Computed values

1. Sc4PAsBi2 in P2/m, at 1 GPa: DFT (LDA) volume 21.4 Å³ per atom
2. CaZrO3 in R-3: DFT-r2SCAN calculated band gap 5.39 eV
3. CuCo₂Hf in #123: BLYP calculated band gap 0.00 eV
4. Zn₂Mg₂La in #12: WC density of states within about 0.2 eV of the Fermi level 0.636 states/eV per atom, Drude plasma energy (mean over directions) 4.108 eV, resistivity times mean free path, ρλ (mean over directions) 16.23 10⁻¹⁶ Ω m²
5. Sc2TiN2 in Immm: DFT-PBEsol lowest optical phonon at the zone centre (negative if imaginary) 221.7 cm⁻¹, electron-phonon coupling constant λ 0.385, electrons' mean free path at 300 K 5.390 nm
6. Cu₇Te in #225: HSE12 calculated band gap 0.00 eV
7. PtSnS₂Te₂ in #156, +1% biaxial strain in the (0001) plane: r2SCAN+D3(BJ) lattice constant a 3.873 Å, lattice constant c 11.70 Å, density 6.915 g/cm³, mean distance to the nearest neighbour 2.650 Å, shortest distance from Te to its first shell of neighbours 2.662 Å, longest distance from Te to its first shell of neighbours 2.669 Å
8. ZnTe in #216: DFT-PBEsol mean lattice thermal conductivity at 300 K 22.22 W/(m K), mean lattice thermal conductivity at 300 K with a single isotope of each element 23.49 W/(m K) [experimental value: thermal conductivity = 18 W/(m K) (300 K)]
9. AlSc₅N₆ in #47: PET-OMAD-S (machine-learned potential) bulk modulus 205 GPa
10. Pt₃Nb₂ in #139, on the lattice of Hf2Pt3: DFT-HSE06 (remark: without LO-TO splitting) highest zone-center phonon frequency 207 cm⁻¹
11. ordered In₀.₅Al₀.₅P₀.₁₂₅As₀.₈₇₅ in #160: DFT-PBEsol formation energy -0.30 eV per atom
12. ordered TiZnIn₀.₅Ga₀.₅ in #187: DFT-r2SCAN density of states within about 0.2 eV of the Fermi level 0.302 states/eV per atom, Drude plasma energy (mean over directions) 1.708 eV, Drude plasma energy (in the basal plane) 1.611 eV, Drude plasma energy (along c) 1.887 eV, resistivity times mean free path, ρλ (mean over directions) 57.14 10⁻¹⁶ Ω m², resistivity times mean free path, ρλ (in the basal plane) 61.17 10⁻¹⁶ Ω m²
13. HgNaCsSe₂ in #119: TASK mean electron effective mass 0.28 electron masses
14. Rh2FeAl in P4/mmm: DFT-r2SCAN (remark: without LO-TO splitting) highest zone-center phonon frequency 315 cm⁻¹
15. InNaBr₄ in #82: DFT-r2SCAN density 3.210 g/cm³, mean distance to the nearest neighbour 2.588 Å, lattice constant a 7.610 Å, lattice constant c 8.171 Å, mean distance from the Br site to its first shell of neighbours 2.525 Å
16. Pd₂HfLu in #6: DFT-PBEsol volume 19.0 Å³ per atom